First-principles data

Formula & Space group & Case & Theory & Mean atomic volume [Å3/atom] & experimental value \\
\hline
TlCaRhI6 & P312, No. 149 & - & revPBE0 & 44.4 & - \\
Cd2GeO4 & C2/m, No. 12 & - & r2SCANh & 11.5 & Cd2GeO4 (Pnma): volume 13.54 Å³/atom (diffraction) \\
TiTaNbIr & F-43m, No. 216 & biaxial ε∥ = -0.5%, (001) plane & PBEsol & 15.7 & - \\
AgAl5 & P-62m, No. 189 & - & r2SCAN+SOC & 16.4 & - \\
Pt4Pd6LiAg & I4/mmm, No. 139 & - & BEEF-vdW & 15.8 & - \\
La3AlC & Pm-3m & - & SevenNet-0 (machine-learned potential) & 28.2 & - \\
La2Rh & P-3m1, No. 164 & - & PBEsol & 31.8 & - \\
ZrTa3Nb4 & P4/mmm & - & HISS & 18.6 & - \\
TaTi2W3 & P4/mmm, No. 123 & - & PBEsol & 15.9 & - \\
GaAlB2As2P2 & Pm, No. 6 & - & r2SCAN & 17.0 & - \\
SrCaO4 & C2, No. 5 & biaxial ε∥ = +3%, (001) plane & r2SCAN-L & 14.4 & - \\
Hf2InN & P63/mmc & - & r2SCAN+SOC & 16.7 & - \\